First-principles data

With r2SCAN+rVV10, we obtain for the potassium scandium sulfide KSc3S5 in C2/m a net spin moment of 0.00 μ_B/atom. Calculations on chromium(III) oxychloride in Pmmn with r2SCAN+U+rVV10 yield an incompressibility of 50 GPa. In the lab, it shows a bulk modulus of 29 GPa (orthorhombic FeOCl-type layered ambient phase, single crystal, single-crystal x-ray diffraction in diamond anvil cell). Calculations on H_{i} in hafnium zirconium nitride Hf4ZrN4 in I4/m with DFT (r2SCAN) yield a binding energy of a single interstitial H atom of 0.36 eV, a relaxation volume Ω_rel of an interstitial hydrogen atom of -0.4 Å³ and a H-induced change in net cell magnetic moment (one atom added) of 0.00 μ_B. With DFT (r2SCAN), we obtain for Vac_{Fe}⁰ in intermetallic FeCoPt in Imm2 (iron chemical potential at its upper limit) an E_f of 1.90 eV. With r2SCAN+rVV10, against HSE06's band edges, we obtain for H_{i} in BeSiAs2 in P-4m2 an ionisation energy of the defect's deepest level with respect to the closer band edge of 0.53 eV, a donor ionization energy of 0.53 eV, an acceptor level above the VBM of 0.76 eV and a H⁺ interstitial formation energy at the valence band edge of 1.35 eV. With DFT (r2SCAN), we obtain for the intermetallic Ni7Cu4Zn(0001) surface in P63 a surface energy γ of 1.56 J m⁻². With DFT (r2SCAN), we obtain for Rb3Ta2As4O12I in R-3 a formation enthalpy of -2.01 eV/atom. With hybrid DFT (HSE06), we obtain for the magnesium vanadium oxide Mg11V10O21 in P-3m1 a computed electronic band gap of 2.91 eV. Calculations on the sodium titanium sulfide NaTiS4 in P21/c with DD-RSH-CAM yield a computed electronic band gap of 2.51 eV. With DFT (r2SCAN), we obtain for Ca2Cd15Al2Si6O32 in P-1 a D_calc of 5.47 g/cm^3. Calculations on the strontium praseodymium indium sulfide SrPrInS4 in Pnma with hybrid DFT (HSE06) (remark: 4f levels left out) yield a computed Eg (direct) of 2.71 eV and a computed electronic band gap Eg with SOC included of 2.66 eV. With r2SCAN+rVV10, we obtain for the calcium copper gallium arsenide Ca2CuGa2As3 in P-6m2 (elements: metals) a formation energy E_f of the most favorable swap defect between two different elements of 1.55 eV.